compound & space group & case & experimental value & theory & calculated bandgap [eV] \\
\hline
Cs2I4Te & I4/mmm, tetragonal & - & - & HISS & 2.8 \\
Al2Co3Nb & P4/mmm, tetragonal & at 20 GPa & - & HSE06 & 0.0 \\
NO3Sc4 & Pm-3m, cubic & - & - & HSE06 & 0.0 \\
Cl5CrK2O & Cm, monoclinic & - & - & HSE06 & 2.4 \\
GeSc & Pnma, orthorhombic & - & - & HSE06 & 0.0 \\
BCo2 & I4/mcm, tetragonal & - & band gap = 0 eV (a metal, no gap) & HSEsol & 0.0 \\
wurtzite GaN & - & - & band gap = 3.5 eV (hexagonal, 0 K) & GW (G0W0 from PBEsol) & 3.1 \\
HfPt3S8 & P-3m1, trigonal & +1.5% biaxial strain parallel to (0001) & - & LDA & 0.2 \\
half-Heusler YPdSb & F-43m & -1.2% biaxial strain in the (001) plane & - & HSE06 & 0.4 \\
body-centered cubic Mo & - & +1.6% biaxial strain parallel to (110) & unstrained Mo (Im-3m): band gap = 0 eV (a metal, no gap) & PBEsol & 0.0 \\
Mo2Si3C5 & R3m & +1% biaxial strain in the (0001) plane & - & HISS & 0.0 \\
Ga4Sb3As & P3m1 & - & GaAs0.25Sb0.75 (alloy, F-43m): band gap = 0.68 eV (polycrystal, 300 K, optical) & N12-SX & 0.0 \\
C49 Si2Zr & - & +3% strain applied along the [100] axis & unstrained Si2Zr (Cmcm): band gap = 0 eV (metallic, no gap) & HSE06 & 0.0 \\
Hg2SeTe & R3m, rhombohedral & - & - & HSE06 & 0.0 \\
LaO3Sc & C2/c, monoclinic & - & LaO3Sc (Pnma): band gap = 6.0 eV (onset of optical conductivity) & HSE06 & 5.7 \\
CdZn3Ge2O8 & R-3m & - & - & LMBJ & 3.5 \\
Ga2O4Zn & Cmcm, orthorhombic & - & - & PBEsol & 1.8 \\
TiAgZn & P-6m2 & on the lattice of HfAgZn & - & r²SCAN & 0.0 \\
SrCdCu4O6 & Pmm2 & - & - & r2SCAN+D3(BJ) & 0.0 \\
S2Se4Sn2Ti & P-3m1, trigonal & +3% (0001) biaxial strain, out-of-plane dimension fixed & - & HSE06+D3(BJ) & 0.8 \\
CScSnZr & P-3m1, trigonal & - & - & HSEsol & 0.0 \\
CuRh2Si2 & P4/mbm, tetragonal & - & - & HISS & 0.0 \\
TiNbMo & Imma & - & - & PBEsol & 0.0 \\
Li3Tl & Fm-3m, cubic & -0.5% biaxial strain parallel to (111) & - & PBEsol & 0.0 \\